First-principles data

We ran PBEsol on ordered SrZn₁.₅Cd₀.₅O₃ in No. 5 and found that its volume is 12.9 Å³/atom.
We ran vdW-DF-cx on TiIrMgAl intermetallic in No. 216 and found that its volume is 15.0 Å³/atom.
We ran OFR2 on TiO2 in C2/m and found that its volume is 11.6 Å³/atom. As measured, TiO2 (P42/mnm) has a volume of 10.39 Å³/atom (diffraction).
When zinc sulfide (ZnS) in No. 156 is calculated with r²SCAN, the volume is 19.6 Å³/atom. Measurements on ZnS (16-layer polytype, P63mc) find a volume of 19.78 Å³/atom (diffraction).
When Cd2PdCuP2 in P-6m2 is calculated with MACE-MPA-0 (machine-learned potential), the volume is 18.1 Å³/atom.
We ran r²SCAN+D3(BJ)-ATM+SOC on Heusler ScCu₂In in No. 225 (+1% equibiaxial strain in (001)) and found that its volume is 16.0 Å³/atom. Measurements on unstrained ScCu2In (Fm-3m) find a volume of 16.09 Å³/atom (diffraction).
When Mg₂Ir₃Zn₃ intermetallic in No. 38 is calculated with r²SCAN, the volume is 14.9 Å³/atom.
When calcium gold arsenide (CaAuAs) in No. 187 is calculated with mBEEF, the volume is 22.8 Å³/atom.
When Hf₂ZrIr₆Pt₃ intermetallic in No. 12 is calculated with SCAN+rVV10, the volume is 14.9 Å³/atom.
When PN₂Cl₅ in No. 1 is calculated with HSE06+D3(BJ), the volume is 27.1 Å³/atom.
When niobium arsenide (NbAs) in No. 109 is calculated with HSE06, the volume is 17.2 Å³/atom. In experiments on NbAs (I41md), the volume is 17.39 Å³/atom (diffraction).
When Sc₃CuAl₂ intermetallic in No. 123 is calculated with HSE06, the volume is 18.8 Å³/atom.